Calculated properties

formula, symmetry, case, method, remark, highest phonon wavenumber at q = 0 (without LO–TO splitting) [cm^-1], experimental value
Ga (elemental gallium), "R-3m, rhombohedral", at p = 3 GPa, r2SCAN, without LO-TO splitting, 305, Ga (Cmce) at ambient pressure: highest zone-centre phonon = 246 cm⁻¹ (Raman scattering)
ScSn, Cmcm, -, BEEF-vdW, without LO-TO splitting, 221, -
Ga2B2P3Sb, "R3m, rhombohedral", in the unit cell of Al2B2P3Sb, r2SCAN, without LO-TO splitting, 738, -
MgFeF6, "R-3, rhombohedral", -, r2SCAN, without LO-TO splitting, 614, -